Task: estimate the evGW0@r2SCAN result for a neutral P-on-As antisite (site 2 of 5) in Ga6Al2P3As5 (space group Pm) (32-atom cell).
Answer: computed widest gap near the Fermi level 1.873 eV and computed gap between filled and empty levels 1.873 eV

Q: What does r2SCANh give for FeMgLiO3 (space group C2)?
A: The computed widest gap near the Fermi level is 2.939 eV, the computed gap between filled and empty levels is 2.939 eV and the largest spin moment on one atom is 4.101 μB.

Task: estimate the DD-RSH-CAM result for bismuth substituting for sulfur (Bi(S)) in Pt3Rb2S4 (space group Fmmm) (1/16 substitution).
Answer: computed widest gap near the Fermi level 1.522 eV, net spin moment of the cell 1 μB and largest spin moment on one atom 0.182 μB

Q: What does HSE give for indium substituting for lead (In(Pb)) (6-fold site) in red lead (Pb3O4) (1/12 substitution)?
A: The computed widest gap near the Fermi level is 2.070 eV and the computed gap between filled and empty levels is 0.000 eV.
Experiment gives undoped Pb3O4 (P42/mbc) a band gap of 2.1 eV (powder, optical).

Q: What does HSE give for a neutral O vacancy (site 3 of 3) in V2AgO6 (space group P-1) (36-atom cell)?
A: The computed widest gap near the Fermi level is 1.325 eV, the computed gap between filled and empty levels is 0.159 eV, the net spin moment of the cell is 2 μB and the largest spin moment on one atom is 0.549 μB.

Task: estimate the DD-r2SCANH result for lead substituting for tin (Pb(Sn)) in perovskite SnCaO3 (1/8 substitution).
Answer: computed widest gap near the Fermi level 4.797 eV and computed gap between filled and empty levels 4.797 eV
In the lab, undoped SnCaO3 (perovskite, Pnma) shows an optical gap of 4.44 eV.

Task: estimate the rev-vdW-DF2 result for rhenium substituting for tellurium (Re(Te)) (next to 3 As) in Ge2As2Te5 (space group P-3m1) (1/20 substitution).
Answer: computed widest gap near the Fermi level 0.433 eV and computed gap between filled and empty levels 0.000 eV

Q: What does HSE give for a neutral Mg vacancy in K2Mg2Si2O7 (space group P-31m) (39-atom cell)?
A: The computed widest gap near the Fermi level is 5.967 eV, the computed gap between filled and empty levels is 0.000 eV, the net spin moment of the cell is 2 μB and the largest spin moment on one atom is 0.252 μB.

Q: What does DD-r2SCANH give for tellurium substituting for lead (Te(Pb)) in tetragonal TiPbO3 (space group P4mm) (1/8 substitution)?
A: The computed widest gap near the Fermi level is 2.485 eV, the computed gap between filled and empty levels is 0.662 eV, the net spin moment of the cell is 1.996 μB and the largest spin moment on one atom is 0.290 μB.

Task: estimate the HSE result for lead substituting for gallium (Pb(Ga)) (site 2 of 2) in Al4Ga3BN8 (space group Cm) (1/12 substitution).
Answer: computed widest gap near the Fermi level 2.263 eV, computed gap between filled and empty levels 1.017 eV, net spin moment of the cell 1 μB and largest spin moment on one atom 0.222 μB

Q: What does r²SCAN give for a neutral silicon-on-tin antisite (Si(Sn)) in ordered Sn0.1Si0.9 (space group I-4) (40-atom simulation cell)?
A: The computed widest gap near the Fermi level is 0.789 eV and the computed gap between filled and empty levels is 0.789 eV.

Task: estimate the r²SCAN result for GeSi5 (space group C2).
Answer: computed widest gap near the Fermi level 0.667 eV and computed gap between filled and empty levels 0.667 eV

Task: estimate the HSE result for SnCdCu2Te4 (space group I-42m) (remark: doubtful).
Answer: computed widest gap near the Fermi level 0.684 eV

Task: estimate the HSE result for Zn substituting for Mg in Li2MgCl4 (space group Cmmm) (1 in 4).
Answer: computed widest gap near the Fermi level 6.560 eV and computed gap between filled and empty levels 6.560 eV

Q: What does PBE0 give for GeAl2O4 (space group Ama2)?
A: The computed widest gap near the Fermi level is 6.035 eV and the computed gap between filled and empty levels is 6.035 eV.

Q: What does HSE give for chlorine substituting for oxygen (Cl(O)) in Cs3TeO4F (space group P-43m) (1/16 substitution) (remark: doubtful)?
A: The computed widest gap near the Fermi level is 1.752 eV.

Task: estimate the HSE result for Nb2GeO6 (space group Cc).
Answer: computed widest gap near the Fermi level 2.837 eV and computed gap between filled and empty levels 2.837 eV

Task: estimate the HSE result for aluminum substituting for indium (Al(In)) in InLuO3 (space group Pnma) (1/8 substitution).
Answer: computed widest gap near the Fermi level 4.307 eV and computed gap between filled and empty levels 4.307 eV

Task: estimate the GGA-PBEsol result for a neutral Te vacancy (site 5 of 6) in MgCd2Te3 (space group Cm) (36-atom cell).
Answer: computed widest gap near the Fermi level 1.102 eV and computed gap between filled and empty levels 1.102 eV

Task: estimate the HSE result for Cs4LiNi5S8 (space group P1) (middle pair) (remark: doubtful).
Answer: computed widest gap near the Fermi level 1.375 eV

Q: What does PBE0 give for germanium substituting for nitrogen (Ge(N)) in NbSrNO2 (space group Ima2) (1/6 substitution)?
A: The computed widest gap near the Fermi level is 0.664 eV and the computed gap between filled and empty levels is 0.000 eV.
Experiment gives undoped NbSrNO2 (alloy, I4/mcm) a band gap of 1.9 eV (optical absorption edge).

Q: What does HSE06+D3(BJ) give for chlorine substituting for selenium (Cl(Se)) (6-fold site) in α-Bi2Se3 (1/21 substitution)?
A: The computed widest gap near the Fermi level is 0.478 eV and the computed gap between filled and empty levels is 0.000 eV.
Measurements on undoped Bi2Se3 (tetradymite, R-3m) find a band gap of 0.27 eV (298 K).

Q: What does RS-DDH give for Zn3Cd2MgS6 (space group P3m1)?
A: The computed widest gap near the Fermi level is 2.889 eV and the computed gap between filled and empty levels is 2.889 eV.

Q: What does HSE03 give for HgLi4P2 (space group R-3m)?
A: The computed widest gap near the Fermi level is 1.008 eV and the computed gap between filled and empty levels is 1.008 eV.

Task: estimate the HSE06+D3 result for a neutral Se-on-S antisite (site 3 of 3) in WMo3S3Se5 (space group P1) (24-atom cell).
Answer: computed widest gap near the Fermi level 1.471 eV and computed gap between filled and empty levels 1.471 eV

Q: What does HSE give for ordered Cd0.5Zn0.5S0.5Se0.5 (space group Pmn21)?
A: The computed widest gap near the Fermi level is 2.263 eV and the computed gap between filled and empty levels is 2.263 eV.
When Cd0.5Zn0.5S0.5Se0.5 (wurtzite, P63mc) is measured, the band gap is 2.43 eV (film, 300 K, optical transmission).

Q: What does HSE give for a neutral S vacancy (site 4 of 4) in Cd5HgS4Se2 (space group P3m1) (36-atom cell)?
A: The computed widest gap near the Fermi level is 1.432 eV and the computed gap between filled and empty levels is 1.432 eV.

Task: estimate the r²SCAN result for ordered In0.875Ga0.125S (space group Pm).
Answer: computed widest gap near the Fermi level 1.944 eV and computed gap between filled and empty levels 1.944 eV

Task: estimate the PBEsol+D3(BJ) result for ordered Cd0.5Zn0.5Se0.25Te0.75 (space group P-4m2).
Answer: computed widest gap near the Fermi level 0.656 eV and computed gap between filled and empty levels 0.656 eV

Task: estimate the TASK result for iodine substituting for bromine (I(Br)) in zinc-blende LiBr (1/27 substitution).
Answer: computed widest gap near the Fermi level 7.686 eV and computed gap between filled and empty levels 7.686 eV
Experiment gives undoped LiBr (Fm-3m) a band gap of 7.6 eV.

Task: estimate the HSE result for a neutral vacancy on the zinc sublattice (V(Zn)) in Zn3Mg4O7 (space group R3) (28-atom simulation cell).
Answer: computed widest gap near the Fermi level 3.915 eV, computed gap between filled and empty levels 0.260 eV, net spin moment of the cell 2 μB and largest spin moment on one atom 0.390 μB

Q: What does DD-r2SCANH give for a neutral vacancy on the oxygen sublattice (V(O)) (next to 2 In and 1 Tl) in InTlK2O4 (space group P2/m) (32-atom simulation cell)?
A: The computed widest gap near the Fermi level is 2.999 eV and the computed gap between filled and empty levels is 2.999 eV.